Compound; Space group; Theory; Result; experiment
AlOCl (aluminum oxychloride); Pmmn; rev-vdW-DF2; "density ρ 2.909 g/cm^3; average nearest-neighbor distance 2.016 Å; lattice constant a 3.160 Å; unit-cell edge length b 3.635 Å; c 7.796 Å; ⟨d⟩ from the Al site to its 2 NNs 1.871 Å"; density = 2.6 g/cm³ (powder, X-ray density, X-ray diffraction), a = 3.61, b = 3.62, c = 7.67 Å (diffraction, on the paper's own axes)
InSc2YN4; I4/mmm; DFT-r2SCAN; mean atomic volume 12.7 Å³/atom; -